formula, space group, method, result, experiment
ScMg2TiCu4, P4/mmm, r2SCAN, unscreened plasma frequency 4.51 eV; rms Fermi velocity ⟨v_F²⟩^(1/2) 4.21 ×10⁵ m/s; interconnect figure of merit ρλ 11.3 ×10⁻¹⁶ Ω m²; smallest principal plasma frequency 4.46 eV; plasma frequency along the direction where it is highest 4.60 eV; resistivity–mean free path product along the best axis 10.7 ×10⁻¹⁶ Ω m², -
LaRuSn₃, Pm3̄n, r2SCAN, unscreened plasma frequency 1.83 eV; rms Fermi velocity ⟨v_F²⟩^(1/2) 2.31 ×10⁵ m/s; interconnect figure of merit ρλ 37.0 ×10⁻¹⁶ Ω m², -
Li₃Si₉B₃₆C, R3m, r2SCAN, unscreened plasma frequency 1.89 eV; rms Fermi velocity ⟨v_F²⟩^(1/2) 2.21 ×10⁵ m/s; interconnect figure of merit ρλ 33.0 ×10⁻¹⁶ Ω m²; smallest principal plasma frequency 1.66 eV; plasma frequency along the direction where it is highest 1.99 eV; resistivity–mean free path product along the best axis 30.1 ×10⁻¹⁶ Ω m², -
Sc₄BiAsTe₂, P2/m, r2SCAN, unscreened plasma frequency 3.20 eV; rms Fermi velocity ⟨v_F²⟩^(1/2) 4.25 ×10⁵ m/s; interconnect figure of merit ρλ 21.5 ×10⁻¹⁶ Ω m²; smallest principal plasma frequency 2.74 eV; plasma frequency along the direction where it is highest 3.58 eV; resistivity–mean free path product along the best axis 17.3 ×10⁻¹⁶ Ω m², -
ZnGaAl, Amm2, r2SCAN, unscreened plasma frequency 10.03 eV; rms Fermi velocity ⟨v_F²⟩^(1/2) 13.9 ×10⁵ m/s; interconnect figure of merit ρλ 7.30 ×10⁻¹⁶ Ω m²; smallest principal plasma frequency 8.97 eV; plasma frequency along the direction where it is highest 11.46 eV; resistivity–mean free path product along the best axis 5.89 ×10⁻¹⁶ Ω m², -
ordered Ta₁.₅Nb₀.₅W, P4/mmm, r2SCAN, unscreened plasma frequency 6.79 eV; rms Fermi velocity ⟨v_F²⟩^(1/2) 5.64 ×10⁵ m/s; interconnect figure of merit ρλ 6.52 ×10⁻¹⁶ Ω m²; smallest principal plasma frequency 5.02 eV; plasma frequency along the direction where it is highest 7.52 eV; resistivity–mean free path product along the best axis 5.25 ×10⁻¹⁶ Ω m², -
Sr₃Ag₃In₈, Immm, r2SCAN, unscreened plasma frequency 3.80 eV; rms Fermi velocity ⟨v_F²⟩^(1/2) 7.31 ×10⁵ m/s; interconnect figure of merit ρλ 25.5 ×10⁻¹⁶ Ω m²; smallest principal plasma frequency 3.35 eV; plasma frequency along the direction where it is highest 4.07 eV; resistivity–mean free path product along the best axis 21.5 ×10⁻¹⁶ Ω m², -
CaSb, P6̄2m, r²SCAN+rVV10, unscreened plasma frequency 2.96 eV; rms Fermi velocity ⟨v_F²⟩^(1/2) 7.37 ×10⁵ m/s; interconnect figure of merit ρλ 47.5 ×10⁻¹⁶ Ω m²; smallest principal plasma frequency 1.10 eV; plasma frequency along the direction where it is highest 4.88 eV; resistivity–mean free path product along the best axis 19.6 ×10⁻¹⁶ Ω m², -
CaSc4Pd5, P4/mmm, r2SCAN, unscreened plasma frequency 5.14 eV; rms Fermi velocity ⟨v_F²⟩^(1/2) 5.99 ×10⁵ m/s; interconnect figure of merit ρλ 11.8 ×10⁻¹⁶ Ω m²; smallest principal plasma frequency 3.75 eV; plasma frequency along the direction where it is highest 5.71 eV; resistivity–mean free path product along the best axis 9.81 ×10⁻¹⁶ Ω m², -
CaYbNi₄Ge₂, P6̄m2, r2SCAN, unscreened plasma frequency 4.80 eV; rms Fermi velocity ⟨v_F²⟩^(1/2) 4.46 ×10⁵ m/s; interconnect figure of merit ρλ 10.3 ×10⁻¹⁶ Ω m²; smallest principal plasma frequency 2.65 eV; plasma frequency along the direction where it is highest 5.58 eV; resistivity–mean free path product along the best axis 7.88 ×10⁻¹⁶ Ω m², -
Y₂AuAl₂, P4/mbm, r2SCAN, unscreened plasma frequency 2.85 eV; rms Fermi velocity ⟨v_F²⟩^(1/2) 3.20 ×10⁵ m/s; interconnect figure of merit ρλ 20.5 ×10⁻¹⁶ Ω m²; smallest principal plasma frequency 2.77 eV; plasma frequency along the direction where it is highest 3.01 eV; resistivity–mean free path product along the best axis 17.2 ×10⁻¹⁶ Ω m², -
Ta₄InSiC₂, P6̄m2, r2SCAN, unscreened plasma frequency 3.78 eV; rms Fermi velocity ⟨v_F²⟩^(1/2) 4.93 ×10⁵ m/s; interconnect figure of merit ρλ 18.8 ×10⁻¹⁶ Ω m²; smallest principal plasma frequency 2.30 eV; plasma frequency along the direction where it is highest 4.33 eV; resistivity–mean free path product along the best axis 14.4 ×10⁻¹⁶ Ω m², -
Sc₂As, P6̄2m, r2SCAN, unscreened plasma frequency 1.77 eV; rms Fermi velocity ⟨v_F²⟩^(1/2) 2.37 ×10⁵ m/s; interconnect figure of merit ρλ 41.9 ×10⁻¹⁶ Ω m²; smallest principal plasma frequency 1.31 eV; plasma frequency along the direction where it is highest 2.44 eV; resistivity–mean free path product along the best axis 22.9 ×10⁻¹⁶ Ω m², -
Sb₂As, C2/m, r²SCAN+rVV10, unscreened plasma frequency 8.59 eV; rms Fermi velocity ⟨v_F²⟩^(1/2) 13.9 ×10⁵ m/s; interconnect figure of merit ρλ 9.66 ×10⁻¹⁶ Ω m²; smallest principal plasma frequency 3.63 eV; plasma frequency along the direction where it is highest 10.24 eV; resistivity–mean free path product along the best axis 7.00 ×10⁻¹⁶ Ω m², -
ordered Hf₀.₅Zr₀.₅TaSn, I4mm, r2SCAN, unscreened plasma frequency 3.75 eV; rms Fermi velocity ⟨v_F²⟩^(1/2) 5.12 ×10⁵ m/s; interconnect figure of merit ρλ 18.6 ×10⁻¹⁶ Ω m²; smallest principal plasma frequency 3.53 eV; plasma frequency along the direction where it is highest 3.85 eV; resistivity–mean free path product along the best axis 18.3 ×10⁻¹⁶ Ω m², -
Rh (rhodium), P6₃/mmc, r2SCAN, unscreened plasma frequency 8.26 eV; rms Fermi velocity ⟨v_F²⟩^(1/2) 5.18 ×10⁵ m/s; interconnect figure of merit ρλ 4.03 ×10⁻¹⁶ Ω m²; smallest principal plasma frequency 8.21 eV; plasma frequency along the direction where it is highest 8.28 eV; resistivity–mean free path product along the best axis 3.72 ×10⁻¹⁶ Ω m², "Rh (Fm-3m): plasma energy 5.19 eV (from infrared Drude fit, optical), product of resistivity and mean free path 4.5 10⁻¹⁶ Ω m² (film, by Fuchs' model, Fuchs-Sondheimer fit of resistivity against thickness)"